First-principles data

- PtFe$_{3}$B$_{4}$ (space group Imm2): MACE-MPA-0 (machine-learned potential) (remark: doubtful: it relaxed to a cell whose proportions differ from the given one's by over 8%; without LO-TO splitting) highest phonon wavenumber at q = 0 (without LO–TO splitting) 676 cm^-1
- Y2MoN2O2 (space group P-6m2): MACE-MPA-0 (machine-learned potential) (remark: without LO-TO splitting) highest phonon wavenumber at q = 0 (without LO–TO splitting) 463 cm^-1
- InBAsSb (space group Pmm2): DFT-LDA (remark: without LO-TO splitting) highest phonon wavenumber at q = 0 (without LO–TO splitting) 650 cm^-1
- Ag$_{2}$NiRu (space group P4/mmm): PET-OMat-S (machine-learned potential) (remark: without LO-TO splitting) highest phonon wavenumber at q = 0 (without LO–TO splitting) 213 cm^-1
- Lu$_{2}$AgNaO$_{4}$ (space group I$\bar{4}$m2): GGA-PBEsol (remark: without LO-TO splitting) highest phonon wavenumber at q = 0 (without LO–TO splitting) 455 cm^-1
- rock-salt GaN (space group Fm-3m), -4.5% biaxial strain in the (001) plane, other dimensions held: GGA-PBE (remark: without LO-TO splitting) highest phonon wavenumber at q = 0 (without LO–TO splitting) 399 cm^-1 [measured: unstrained GaN (F-43m): highest zone-centre phonon = 552 cm⁻¹]
- GeSnO2 (space group P4mm), at 2 GPa: PBE+D3 (remark: without LO-TO splitting) highest phonon wavenumber at q = 0 (without LO–TO splitting) 472 cm^-1
- ordered In$_{0.5}$Ga$_{0.5}$As$_{0.5}$Sb$_{0.5}$ (space group R3m), P = 6 GPa: GGA-PBE (remark: without LO-TO splitting) highest phonon wavenumber at q = 0 (without LO–TO splitting) 260 cm^-1